Computed values

Sc3AlO6 in R3 / r2SCAN / volume: 10.8 A^3/atom
HfZrFe2Ru2Si2 in P-4m2 / r2SCAN / volume: 13.8 A^3/atom
potassium calcium tantalum oxide (KCa$_2$Ta$_3$O$_{10}$) in P$\bar{1}$ / r2SCAN / volume: 13.9 A^3/atom
LaAlAs2 in I-42d / HSE06+D3 / volume: 23.4 A^3/atom
Fe-Zn compound Fe$_2$Zn in C2/m / r2SCAN / volume: 12.4 A^3/atom
scandium cobalt silicide (ScCoSi) in P4/nmm / r2SCAN / volume: 15.0 A^3/atom
α-quartz GeO2 in P3121 / r2SCAN / volume: 13.6 A^3/atom [experiment: volume = 13.53 Å³/atom (diffraction)]
scandium disilicate in P4$_3$2$_1$2 / r2SCAN / volume: 10.7 A^3/atom [experiment: Sc2Si2O7 (C2/m): volume = 11.47 Å³/atom (diffraction)]
rubidium hafnium titanium nitride (RbHf$_5$Ti$_2$N$_8$) in P$\bar{6}$m2 / r2SCAN / volume: 12.1 A^3/atom
Ca3Ga2P4 in C2/c / r2SCAN / volume: 22.2 A^3/atom
barium hafnium selenide (BaHfSe$_3$) in Pnma / r2SCAN+rVV10 / volume: 27.1 A^3/atom
vanadium molybdenum oxide (V$_2$Mo$_2$O$_{11}$) in P$\bar{1}$ / r2SCAN+rVV10 / volume: 13.2 A^3/atom